{"compound": "CuBeTe2", "space_group": "R3m", "method": "r²SCAN", "lowest plasma frequency of any direction [eV]": 3.00, "highest plasma frequency of any direction [eV]": 3.90, "plasma frequency along a [eV]": 3.90, "plasma frequency along b [eV]": 3.90, "plasma frequency along c [eV]": 3.00, "root-mean-square Fermi velocity [10⁵ m/s]": 5.39}
{"compound": "Ir3Si2", "space_group": "P-3m1", "method": "r²SCAN", "volume [Å³ per atom]": 14.1}
{"compound": "LiMgPtGa", "space_group": "P63mc", "method": "r2SCAN+rVV10", "net magnetic moment [μB per atom]": 0.00}
{"compound": "KZn7Pd7NbF48", "space_group": "P1", "method": "r2SCAN0", "net magnetic moment [μB per atom]": 0.00}
{"compound": "BaNb3O6", "space_group": "R32", "method": "r²SCAN", "volume [Å³ per atom]": 15.0, "expt.": "BaNb3O6 (R3m): volume = 13.19 Å³/atom (diffraction)"}
{"compound": "NiIr3", "space_group": "I4/mmm", "method": "r²SCAN", "formation energy [eV per atom]": 0.01}
{"compound": "Sr2CaSbBO3", "space_group": "P63/m", "method": "r²SCAN", "shear modulus [GPa]": 36, "Young's modulus [GPa]": 89}
{"compound": "Sr2PtBON", "space_group": "P4/nmm", "method": "r2SCAN+rVV10", "density [g/cm³]": 7.30, "cohesive energy [eV/atom]": 5.72, "states at Fermi level [per eV per atom]": 0.071}